DFT results

formula, space group, system, experimental value, method, remark, result
scheelite-type BaMoO4, I4_1/a, -, -, GGA-PBEsol, -, G_Hill 25.22 GPa; aggregate Young's modulus Y (VRH) 66.77 GPa; second-order elastic constant C11 96.88 GPa; second-order elastic constant C12 57.09 GPa; second-order elastic constant C13 45.18 GPa
chalcopyrite ZnSiN2, -, -, -, PET-OMAD-S (machine-learned potential), -, G_Hill 111.0 GPa; aggregate Young's modulus Y (VRH) 281.5 GPa; second-order elastic constant C11 298.0 GPa; second-order elastic constant C12 149.1 GPa; second-order elastic constant C13 160.4 GPa; second-order elastic constant C33 282.7 GPa
rhombohedral HgInSbSe, R3m, -, -, PET-OMAD-S (machine-learned potential), -, G_Hill 16.96 GPa; aggregate Young's modulus Y (VRH) 45.12 GPa; second-order elastic constant C11 69.68 GPa; second-order elastic constant C12 30.34 GPa; second-order elastic constant C13 29.18 GPa; second-order elastic constant C33 82.15 GPa
triclinic AgGaP2Se5S, P1, -, -, PET-OMat-S+D3(BJ) (machine-learned potential), -, G_Hill 13.68 GPa; aggregate Young's modulus Y (VRH) 35.34 GPa; highest zone-center phonon frequency of the computed cell 512.6 1/cm; ΔE_mix vs. C2 AgGaP2S6 and C2 AgGaP2Se6 1.557 meV atom⁻¹; ν_VRH 0.291
monoclinic AlNbO4 (aluminum niobium oxide), P2/c, -, -, GGA-PBEsol, -, "G_Hill 91.95 GPa; aggregate Young's modulus Y (VRH) 240.9 GPa; ν_VRH 0.310; speed of sound (longitudinal, polycrystalline) 8.102 km s⁻¹; transverse sound velocity v_t of the polycrystalline aggregate 4.253 km s⁻¹"
rhombohedral Ga4AlSb2As3, R3m, -, -, GGA-PBEsol, -, G_Hill 34.42 GPa; aggregate Young's modulus Y (VRH) 86.67 GPa; second-order elastic constant C11 108.8 GPa; second-order elastic constant C12 37.40 GPa; second-order elastic constant C13 30.88 GPa; second-order elastic constant C33 123.6 GPa
tetragonal BaMgSbF, P4/nmm, -, -, r²SCAN, -, G_Hill 25.54 GPa; aggregate Young's modulus Y (VRH) 63.83 GPa; second-order elastic constant C11 92.10 GPa; second-order elastic constant C12 17.22 GPa; second-order elastic constant C13 30.56 GPa
TiMoInC, P63mc, -, -, PET-OMat-S (machine-learned potential), -, G_Hill 84.44 GPa; aggregate Young's modulus Y (VRH) 210.6 GPa; second-order elastic constant C11 241.3 GPa; second-order elastic constant C12 71.56 GPa; second-order elastic constant C13 95.74 GPa; second-order elastic constant C33 242.8 GPa
rhombohedral CdInAsS, R3m, -, -, LDA, -, G_Hill 23.94 GPa; aggregate Young's modulus Y (VRH) 63.82 GPa; second-order elastic constant C11 103.1 GPa; second-order elastic constant C12 47.97 GPa; second-order elastic constant C13 40.76 GPa; second-order elastic constant C33 108.5 GPa
SrAl2O4, P21/m, -, -, r²SCAN, -, "G_Hill 87.34 GPa; aggregate Young's modulus Y (VRH) 221.2 GPa; ν_VRH 0.266; speed of sound (longitudinal, polycrystalline) 7.897 km s⁻¹; transverse sound velocity v_t of the polycrystalline aggregate 4.458 km s⁻¹"
rhombohedral AlB (aluminum boride), R-3m, -, -, PET-OMAD-S (machine-learned potential), -, G_Hill 85.50 GPa; aggregate Young's modulus Y (VRH) 211.9 GPa; second-order elastic constant C11 364.9 GPa; second-order elastic constant C12 41.65 GPa; second-order elastic constant C13 50.90 GPa; second-order elastic constant C33 227.7 GPa
trigonal TaSi4C5, P3m1, -, -, GFN1-xTB (tight binding), doubtful: the cell is unstable against strain in DFT, G_Hill 97.39 GPa; aggregate Young's modulus Y (VRH) 248.4 GPa; second-order elastic constant C11 341.6 GPa; second-order elastic constant C12 120.0 GPa; second-order elastic constant C13 88.49 GPa; second-order elastic constant C33 381.5 GPa
rhombohedral ScInS2 (scandium indium sulfide), R-3m, -, -, GGA-PBEsol, -, G_Hill 31.52 GPa; aggregate Young's modulus Y (VRH) 79.26 GPa; second-order elastic constant C11 99.71 GPa; second-order elastic constant C12 26.43 GPa; second-order elastic constant C13 32.02 GPa
orthorhombic Ca2CdS3 (calcium cadmium sulfide), Immm, -, -, GGA-PBEsol, -, "G_Hill 15.89 GPa; aggregate Young's modulus Y (VRH) 43.49 GPa; ν_VRH 0.368; speed of sound (longitudinal, polycrystalline) 4.660 km s⁻¹; transverse sound velocity v_t of the polycrystalline aggregate 2.127 km s⁻¹"
orthorhombic KAuSe (potassium gold selenide), Cmcm, -, -, GGA-PBEsol, -, "G_Hill 7.29 GPa; aggregate Young's modulus Y (VRH) 18.86 GPa; ν_VRH 0.293; speed of sound (longitudinal, polycrystalline) 2.031 km s⁻¹; transverse sound velocity v_t of the polycrystalline aggregate 1.098 km s⁻¹"
tetragonal Au-Pd-Zn compound Au2PdZn, P4/mmm, -, -, MACE-MPA-0 (machine-learned potential), -, G_Hill 24.03 GPa; aggregate Young's modulus Y (VRH) 67.84 GPa; second-order elastic constant C11 136.6 GPa; second-order elastic constant C12 115.8 GPa; second-order elastic constant C13 129.9 GPa; second-order elastic constant C33 146.7 GPa
tetragonal Co4Al3Si (cobalt aluminum silicide), P4/mmm, -, -, HSE, doubtful, G_Hill 101.1 GPa; aggregate Young's modulus Y (VRH) 246.5 GPa; second-order elastic constant C11 216.0 GPa; second-order elastic constant C12 105.8 GPa; second-order elastic constant C13 97.83 GPa; second-order elastic constant C33 289.6 GPa
InGaSb2O8, P-1, -, -, MACE-MPA-0 (machine-learned potential), -, "G_Hill 83.46 GPa; aggregate Young's modulus Y (VRH) 214.4 GPa; highest zone-center phonon frequency of the computed cell 749.7 1/cm; ν_VRH 0.285; speed of sound (longitudinal, polycrystalline) 6.558 km s⁻¹; transverse sound velocity v_t of the polycrystalline aggregate 3.599 km s⁻¹"
tetragonal Ba2TaS2Se2, I4/mmm, -, -, PET-OMat-S (machine-learned potential), -, G_Hill 29.37 GPa; aggregate Young's modulus Y (VRH) 75.37 GPa; second-order elastic constant C11 127.1 GPa; second-order elastic constant C12 40.59 GPa; second-order elastic constant C13 26.71 GPa; second-order elastic constant C33 89.49 GPa
rhombohedral Ga2Al2PSb3, R3m, -, -, PET-OMat-S (machine-learned potential), -, G_Hill 29.41 GPa; aggregate Young's modulus Y (VRH) 74.06 GPa; second-order elastic constant C11 93.45 GPa; second-order elastic constant C12 32.13 GPa; second-order elastic constant C13 25.78 GPa; second-order elastic constant C33 107.1 GPa
orthorhombic Cu2GeS2Se, Imm2, -, -, PET-OMAD-S (machine-learned potential), -, "G_Hill 28.57 GPa; aggregate Young's modulus Y (VRH) 76.26 GPa; ν_VRH 0.335; speed of sound (longitudinal, polycrystalline) 4.789 km s⁻¹; transverse sound velocity v_t of the polycrystalline aggregate 2.387 km s⁻¹; Debye temperature from elastic constants 299.2 K"
Sc2Te, P4/nmm, -, -, MACE-MPA-0 (machine-learned potential), -, G_Hill 27.87 GPa; aggregate Young's modulus Y (VRH) 68.88 GPa; second-order elastic constant C11 85.97 GPa; second-order elastic constant C12 40.80 GPa; second-order elastic constant C13 29.71 GPa; second-order elastic constant C33 45.48 GPa
trigonal In3AlPSb3, P3m1, -, -, PET-MAD-S 1.6 (machine-learned potential), -, G_Hill 22.38 GPa; aggregate Young's modulus Y (VRH) 58.31 GPa; second-order elastic constant C11 77.10 GPa; second-order elastic constant C12 34.66 GPa; second-order elastic constant C13 29.93 GPa; second-order elastic constant C33 101.8 GPa
monoclinic Ag2CO3, -, external pressure of 12 GPa, -, GGA-PBEsol, -, "G_Hill 27.67 GPa; aggregate Young's modulus Y (VRH) 77.97 GPa; ν_VRH 0.409; speed of sound (longitudinal, polycrystalline) 5.007 km s⁻¹; transverse sound velocity v_t of the polycrystalline aggregate 1.964 km s⁻¹"
tetragonal Sc-Nb-Mg compound ScNb2Mg, P4/mmm, -, -, PET-OMat-S (machine-learned potential), -, G_Hill 23.00 GPa; aggregate Young's modulus Y (VRH) 63.79 GPa; second-order elastic constant C11 107.5 GPa; second-order elastic constant C12 105.6 GPa; second-order elastic constant C13 75.03 GPa; second-order elastic constant C33 121.0 GPa
hexagonal ZrTaAlC (zirconium tantalum aluminum carbide), P6_3mc, -, -, PET-MAD-S 1.6 (machine-learned potential), -, G_Hill 103.9 GPa; aggregate Young's modulus Y (VRH) 248.2 GPa; second-order elastic constant C11 261.1 GPa; second-order elastic constant C12 52.47 GPa; second-order elastic constant C13 89.65 GPa; second-order elastic constant C33 232.3 GPa
BiSeO, I4/mmm, -, -, GGA-PBEsol, -, G_Hill 19.99 GPa; aggregate Young's modulus Y (VRH) 55.24 GPa; second-order elastic constant C11 132.4 GPa; second-order elastic constant C12 78.79 GPa; second-order elastic constant C13 43.71 GPa
cubic Cu3PSe4, P-43m, -, -, PET-OMAD-S (machine-learned potential), -, G_Hill 27.81 GPa; aggregate Young's modulus Y (VRH) 74.03 GPa; second-order elastic constant C11 95.92 GPa; second-order elastic constant C12 61.56 GPa; second-order elastic constant C44 38.40 GPa; ν_VRH 0.331
cubic Na-La-Au-Bi compound NaLaAuBi, F-43m, -, -, PET-OMat-S (machine-learned potential), -, G_Hill 15.94 GPa; aggregate Young's modulus Y (VRH) 42.52 GPa; second-order elastic constant C11 69.06 GPa; second-order elastic constant C12 29.20 GPa; second-order elastic constant C44 13.73 GPa; ν_VRH 0.333
Pb4Cd2Se5S, C2/m, -, -, GGA-PBEsol, doubtful: it relaxed to a cell whose proportions differ from the given one's by over 8%, "G_Hill 25.80 GPa; aggregate Young's modulus Y (VRH) 67.43 GPa; highest zone-center phonon frequency of the computed cell 198.4 1/cm; ΔE_mix vs. Immm Pb2CdS3 and Immm Pb2CdSe3 2.028 meV atom⁻¹; ν_VRH 0.307; speed of sound (longitudinal, polycrystalline) 3.425 km s⁻¹"
tetragonal Li3InAl2S6 (lithium indium aluminum sulfide), I-4, -, -, PET-MAD-S 1.6 (machine-learned potential), -, G_Hill 21.97 GPa; aggregate Young's modulus Y (VRH) 56.66 GPa; second-order elastic constant C11 62.07 GPa; second-order elastic constant C12 30.33 GPa; second-order elastic constant C13 38.86 GPa; second-order elastic constant C33 65.50 GPa
HfO2, P42/nmc, at 5 GPa, "HfO2 (P21/c) at ambient pressure: shear modulus = 109.2 GPa (powder, sonic resonance at room temperature); HfO2 (monoclinic, P21/c) at ambient pressure: Young's modulus = 240 GPa (298 K)", PET-OMAD-S (machine-learned potential), -, G_Hill 93.26 GPa; aggregate Young's modulus Y (VRH) 244.6 GPa; second-order elastic constant C11 419.7 GPa; second-order elastic constant C12 244.4 GPa; second-order elastic constant C13 81.08 GPa; second-order elastic constant C33 345.8 GPa